Relaxed structures from a DFT study of interstitial As in InP (F-43m); neutral

They can include metastable forms, forms that only their symmetry keeps from distorting, and reference structures, such as a clean host or a free molecule. Many lattices were held, and may come from another functional.

A supercell with the defect (1 As, 32 In and 32 P atoms, net moment 1 μB), relaxed in r2SCAN:
65
Lattice="0 11.8937 0 -11.8937 0 0 0 0 11.8937" pbc="T T T"
In -8.919 8.933 0.006
P -0.579 9.947 0.577
P -4.466 1.526 1.454
P -10.351 1.576 1.514
P -7.43 4.422 1.486
P -1.48 4.486 1.48
P -4.563 7.322 1.508
P -10.365 7.394 1.499
P -7.416 10.407 1.485
P -2.082 9.917 2.082
In -8.919 11.883 2.949
In -11.884 3.027 2.975
In -5.951 2.963 2.976
In -8.879 5.921 2.962
In -2.986 5.926 2.986
In -5.94 8.927 2.985
In -3.06 0.133 3.06
In -11.841 8.734 3.125
P -10.414 10.405 4.446
P -7.436 1.47 4.451
P -1.454 1.527 4.466
P -4.471 4.44 4.47
P -10.384 4.478 4.459
P -7.43 7.429 4.455
P -4.488 10.421 4.487
P -1.509 7.322 4.563
In -11.888 0.001 5.943
In -5.942 0.001 5.941
In -8.902 2.988 5.916
In -5.945 5.952 5.944
In -8.926 8.907 5.936
In -2.986 8.927 5.94
In -2.977 2.963 5.95
In -11.87 5.889 6.001
P -10.385 1.508 7.391
P -4.452 1.47 7.435
P -1.487 4.421 7.429
P -7.425 4.461 7.425
P -10.411 7.433 7.435
P -4.456 7.429 7.429
P -7.373 10.364 7.373
P -1.486 10.407 7.416
In -8.763 0.069 8.763
In -11.86 2.995 8.891
In -5.916 2.988 8.901
In -2.963 5.921 8.878
In -8.905 5.961 8.904
In -5.936 8.907 8.926
In -0.007 8.933 8.918
In -2.95 11.883 8.919
As -10.253 10.487 10.252
P -7.391 1.509 10.384
P -1.515 1.577 10.35
P -10.393 4.477 10.392
P -4.46 4.478 10.384
P -7.436 7.433 10.411
P -1.5 7.394 10.364
P -4.447 10.405 10.414
In -11.711 0.282 11.709
In -3.124 8.734 11.841
In -5.943 0.001 11.887
In -8.891 2.995 11.859
In -2.975 3.027 11.884
In -6.001 5.889 11.869
In -11.883 5.965 11.882

A supercell with the defect (1 As, 108 In and 108 P atoms, net moment 1 μB), relaxed in r2SCAN:
217
Lattice="0 17.8406 0 -17.8406 0 0 0 0 17.8406" pbc="T T T"
In -2.98 3.027 0
In -14.815 14.829 0.006
In -5.929 17.832 0.024
P -0.958 15.888 0.957
P -16.337 1.537 1.512
P -10.402 1.486 1.482
P -4.532 1.599 1.475
P -13.368 4.467 1.484
P -7.464 4.493 1.476
P -1.485 4.494 1.485
P -16.341 7.437 1.48
P -10.399 7.425 1.476
P -4.46 7.442 1.482
P -13.319 10.355 1.464
P -7.446 10.391 1.488
P -1.48 10.403 1.479
P -16.222 13.231 1.453
P -10.394 13.381 1.483
P -4.48 13.361 1.465
P -13.362 16.349 1.487
P -7.427 16.358 1.494
P -2.456 15.924 2.458
In -8.915 0.01 2.98
In -11.888 2.973 2.968
In -6.007 3.042 2.995
In 0 3.026 2.979
In -14.853 5.956 2.969
In -8.93 5.962 2.98
In -2.981 5.965 2.981
In -17.83 8.921 2.969
In -11.857 8.9 2.978
In -5.942 8.928 2.975
In -14.776 11.798 2.986
In -8.906 11.902 2.975
In -2.958 11.91 2.957
In -17.656 14.668 2.993
In -11.877 14.864 2.976
In -5.902 14.918 2.989
In -14.857 17.837 2.958
In -3.228 0.303 3.228
P -4.449 10.42 4.449
P -7.411 13.395 4.444
P -16.359 16.352 4.434
P -13.378 1.485 4.452
P -7.464 1.519 4.479
P -1.476 1.6 4.533
P -16.339 4.483 4.467
P -10.42 4.473 4.459
P -4.472 4.486 4.472
P -13.37 7.437 4.459
P -7.435 7.444 4.46
P -1.482 7.442 4.46
P -16.339 10.39 4.467
P -10.396 10.413 4.458
P -13.368 13.374 4.458
P -1.465 13.36 4.48
P -10.398 16.356 4.461
P -4.635 16.444 4.634
In -11.89 0.001 5.943
In -14.865 2.971 5.94
In 0.002 5.959 5.95
In -8.916 8.93 5.948
In -2.975 8.928 5.942
In -11.885 11.892 5.949
In -5.938 11.905 5.938
In -14.867 14.865 5.935
In -8.911 14.862 5.939
In -2.99 14.918 5.901
In -0.024 17.832 5.929
In -8.948 2.997 5.959
In -2.995 3.042 6.007
In -11.898 5.952 5.951
In -5.96 5.965 5.96
In -14.858 8.91 5.951
In -17.839 11.864 5.962
In -6.091 0.053 6.091
P -16.357 1.475 7.411
P -10.419 1.492 7.44
P -13.382 4.459 7.429
P -7.441 4.469 7.441
P -16.347 7.432 7.434
P -10.404 7.438 7.43
P -4.461 7.444 7.434
P -13.373 10.404 7.427
P -7.426 10.416 7.425
P -1.488 10.391 7.446
P -16.349 13.376 7.425
P -10.399 13.378 7.427
P -4.444 13.395 7.411
P -13.379 16.351 7.422
P -1.495 16.358 7.426
P -4.479 1.518 7.464
P -1.476 4.494 7.464
P -7.514 16.339 7.514
In -14.866 0 8.907
In -2.98 0.01 8.915
In -17.834 2.964 8.909
In -11.9 2.98 8.921
In -5.959 2.997 8.947
In -14.863 5.947 8.915
In -8.924 5.955 8.924
In -2.981 5.962 8.93
In -17.833 8.912 8.92
In -11.888 8.922 8.916
In -5.949 8.93 8.916
In -14.856 11.893 8.908
In -8.914 11.895 8.914
In -2.976 11.902 8.906
In -11.889 14.864 8.906
In -5.939 14.862 8.911
In 0.002 14.867 8.904
In -8.966 0.013 8.966
P -13.381 1.484 10.399
P -7.44 1.492 10.418
P -1.483 1.486 10.401
P -16.349 4.457 10.39
P -10.405 4.46 10.405
P -4.46 4.473 10.419
P -13.372 7.43 10.398
P -7.43 7.438 10.403
P -1.476 7.424 10.399
P -16.339 10.4 10.388
P -10.399 10.407 10.398
P -4.459 10.413 10.396
P -13.369 13.375 10.393
P -7.427 13.378 10.399
P -1.483 13.381 10.394
P -10.421 16.338 10.42
P -16.35 16.352 10.394
P -4.461 16.356 10.397
In -17.832 -0.001 11.884
In -11.881 0.006 11.881
In -5.943 0.001 11.89
In -14.863 2.981 11.876
In -8.921 2.98 11.9
In -2.969 2.973 11.888
In -17.832 5.939 11.879
In -11.889 5.948 11.888
In -5.951 5.952 11.897
In -14.856 8.918 11.882
In -8.916 8.922 11.887
In -2.978 8.9 11.856
In -17.83 11.884 11.863
In -11.883 11.894 11.882
In -5.949 11.892 11.884
In -14.856 14.864 11.872
In -8.907 14.864 11.888
In -2.976 14.864 11.877
P -1.464 10.356 13.318
P -16.334 13.36 13.346
P -13.341 16.339 13.341
P -16.348 1.5 13.361
P -10.4 1.484 13.38
P -4.453 1.485 13.377
P -13.37 4.454 13.37
P -7.429 4.46 13.382
P -1.485 4.467 13.367
P -16.338 7.419 13.361
P -10.398 7.431 13.372
P -4.459 7.438 13.369
P -13.365 10.401 13.365
P -7.428 10.404 13.372
P -10.393 13.375 13.369
P -4.458 13.374 13.368
P -1.487 16.35 13.362
P -7.423 16.351 13.379
In -14.787 0.034 14.786
In -17.832 2.992 14.849
In -17.826 8.902 14.842
In -2.987 11.798 14.775
In -0.006 14.83 14.815
In -8.908 0 14.865
In -11.877 2.981 14.863
In -5.94 2.971 14.864
In -14.853 5.941 14.853
In -8.915 5.947 14.862
In -2.97 5.957 14.852
In -11.882 8.918 14.856
In -5.952 8.91 14.857
In -14.851 11.886 14.851
In -8.908 11.894 14.856
In -11.872 14.864 14.856
In -5.936 14.865 14.866
In -2.959 17.837 14.857
P -1.454 13.231 16.221
P -13.361 1.5 16.348
P -1.513 1.537 16.336
P -16.347 4.466 16.346
P -10.39 4.457 16.349
P -4.467 4.483 16.339
P -13.361 7.419 16.337
P -7.435 7.433 16.346
P -1.48 7.438 16.341
P -16.325 10.375 16.324
P -10.389 10.4 16.338
P -4.468 10.39 16.339
P -13.346 13.359 16.334
P -7.425 13.376 16.349
As -16.287 16.36 16.287
P -7.411 1.475 16.356
P -10.394 16.352 16.35
P -4.435 16.353 16.358
In -2.993 14.668 17.655
In -11.884 -0.001 17.832
In -17.766 0.134 17.765
In -14.85 2.992 17.831
In -8.909 2.964 17.833
In -11.88 5.94 17.832
In -17.829 5.962 17.829
In -5.95 5.959 17.838
In -14.843 8.902 17.825
In -8.92 8.912 17.833
In -2.97 8.921 17.829
In -17.815 11.845 17.814
In -11.864 11.883 17.83
In -5.962 11.864 17.838
In -8.904 14.867 17.839

A supercell with the defect (1 As, 32 In and 32 P atoms, net moment 1 μB), relaxed in HSE06 with r2SCAN's correction to the forces for the k-mesh:
65
Lattice="0 11.8446 0 -11.8446 0 0 0 0 11.8446" pbc="T T T"
In -5.928 0.004 0
In 0 5.947 -0.001
In -8.889 8.898 0.014
P -0.557 9.906 0.555
P -4.451 1.52 1.454
P -10.311 1.574 1.512
P -7.405 4.412 1.485
P -1.48 4.469 1.479
P -4.55 7.296 1.506
P -10.334 7.375 1.5
P -7.392 10.368 1.484
P -2.062 9.876 2.06
In -8.888 11.837 2.946
In -3.048 0.124 3.047
In -11.842 3.015 2.97
In -5.932 2.955 2.967
In -8.856 5.902 2.957
In -2.979 5.905 2.978
In -5.925 8.889 2.977
In -11.8 8.705 3.127
P -7.407 1.469 4.436
P -1.455 1.52 4.45
P -10.348 4.461 4.446
P -7.406 7.401 4.443
P -10.373 10.368 4.438
P -4.457 4.427 4.454
P -1.507 7.296 4.548
P -4.468 10.375 4.467
In -5.917 0.001 5.916
In -0.001 0.004 5.927
In -8.871 2.977 5.899
In -2.97 2.954 5.93
In -5.928 5.928 5.926
In -8.893 8.874 5.921
In -2.978 8.888 5.924
In -11.829 5.868 5.982
P -7.347 10.333 7.345
P -10.349 1.509 7.366
P -4.437 1.469 7.407
P -7.401 4.447 7.399
P -1.488 4.411 7.403
P -10.373 7.406 7.41
P -4.445 7.401 7.404
P -1.486 10.368 7.391
In -8.736 0.073 8.735
In -11.82 2.989 8.86
In -5.9 2.977 8.871
In -8.877 5.937 8.876
In -2.959 5.901 8.854
In -5.922 8.875 8.891
In -0.015 8.898 8.888
In -2.946 11.837 8.888
As -10.217 10.446 10.216
P -7.368 1.508 10.347
P -1.512 1.574 10.31
P -4.448 4.461 10.347
P -1.502 7.375 10.332
P -10.359 4.465 10.358
P -7.411 7.407 10.371
P -4.439 10.368 10.372
In -11.666 0.29 11.665
In -8.862 2.988 11.818
In -2.97 3.015 11.841
In -5.984 5.869 11.826
In -3.129 8.705 11.799

A supercell with the defect (1 As, 32 In and 32 P atoms, net moment 1 μB), relaxed in PBEsol with r2SCAN's correction to the forces for the k-mesh:
65
Lattice="0 11.8636 0 -11.8636 0 0 0 0 11.8636" pbc="T T T"
In -8.852 8.876 0.009
In -5.913 11.858 -0.001
P -0.876 9.875 0.874
P -4.466 1.551 1.443
P -10.347 1.547 1.508
P -7.384 4.412 1.458
P -1.468 4.479 1.468
P -10.257 7.292 1.454
P -4.462 7.41 1.452
P -7.387 10.386 1.479
P -2.4 9.815 2.4
In -8.869 0.013 2.947
In -2.949 5.968 2.947
In -11.846 3.028 2.967
In -5.924 2.982 2.975
In -8.806 5.871 2.977
In -11.668 8.729 3.006
In -5.876 8.948 2.975
In -3.134 0.211 3.131
P -7.415 1.504 4.448
P -4.43 4.477 4.428
P -7.375 7.432 4.419
P -10.355 10.398 4.424
P -1.445 1.551 4.464
P -10.354 4.473 4.453
P -1.452 7.41 4.46
P -4.567 10.464 4.566
In -8.898 2.98 5.925
In -2.977 2.981 5.922
In -11.859 5.918 5.939
In -5.92 5.948 5.919
In -8.882 8.888 5.905
In -2.975 8.947 5.875
In -0.001 11.858 5.911
In -6.025 0.034 6.025
P -10.368 1.48 7.382
P -4.45 1.504 7.415
P -1.46 4.411 7.382
P -7.395 4.457 7.395
P -10.363 7.411 7.386
P -4.421 7.432 7.373
P -7.437 10.345 7.435
P -1.48 10.386 7.385
In -2.98 5.869 8.804
In -8.862 0.023 8.859
In -2.948 0.014 8.868
In -11.835 2.967 8.871
In -5.926 2.98 8.898
In -8.874 5.943 8.873
In -5.905 8.889 8.881
In -0.012 8.875 8.851
P -1.509 1.548 10.345
P -10.346 4.443 10.345
P -1.458 7.291 10.255
P -7.385 1.479 10.366
P -4.455 4.473 10.354
P -7.387 7.412 10.36
As -10.36 10.395 10.358
P -4.425 10.398 10.355
In -3.008 8.729 11.668
In -11.82 0.178 11.818
In -8.873 2.966 11.834
In -2.967 3.028 11.845
In -11.833 5.914 11.831
In -5.941 5.919 11.858
